First-principles data

When CuSnBi [F-43m] is calculated with PET-OMat-S (machine-learned potential), the formation energy per atom is 0.09 eV atom⁻¹.
Measurements on InAgSe2 (chalcopyrite, I-42d) find a Debye temperature of 138 K (single crystal). Measurements on InAgSe2 (tetragonal chalcopyrite, I-42d) find a longitudinal speed of sound of 3.296 km/s (ceramic, ultrasonic resonance interference) and a transverse speed of sound of 1.515 km/s (ceramic, ultrasonic resonance interference). When the indium silver selenide InAgSe₂ [P2/m, No. 10] is calculated with PET-OMat-S (machine-learned potential), the Hill shear modulus is 11.01 GPa, the Young's modulus E in the Hill approximation is 30.27 GPa, the νH is 0.375, the polycrystalline longitudinal sound velocity is 3.007 km s⁻¹, the shear sound speed (polycrystalline) is 1.343 km s⁻¹ and the Debye temperature ΘD from the average sound velocity is 152.5 K.
When the tantalum ruthenium oxide TaRuO₄ [Cmmm, No. 65] is calculated with r²SCAN, the volume is 11.3 Å³/atom.
Experimentally, Ar (fcc, Fm-3m) at ambient pressure has a density of 1.771 g/cm³ (0 K). Experimentally, Ar (β, hP2, P63/mmc) at ambient pressure has a = 3.76, c = 6.141 Å (below 83.8 K). We ran HSE06+D3 on hcp argon [P6₃/mmc, No. 194] (under an applied pressure of 8 GPa) and found that its unit-cell edge length a is 3.221 Å, its lattice constant c is 5.261 Å, its ρ is 2.807 g/cm3, its mean nearest-neighbor separation is 3.221 Å, its minimum first-shell distance around Ar is 3.221 Å and its distance from Ar to its farthest first-shell neighbor is 3.221 Å.
When the potassium lithium copper bromide KLiCu₂Br₄ [I222, No. 23] is calculated with HSE, the distance from Cu to its farthest first-shell neighbor is 2.675 Å.
We ran LDA on indium gallium zinc oxide [R3m, No. 160] (under an applied pressure of 2.5 GPa) and found that its volume is 11.2 Å³/atom.
We ran r²SCAN on the niobium cobalt nickel silicide NbCoNiSi₂ [I4̄m2, No. 119] and found that its theoretical E_gap is 0.00 eV.
We ran HSE on MgCd₇SSe₇ [P3m1, No. 156] and found that its theoretical E_gap is 1.71 eV.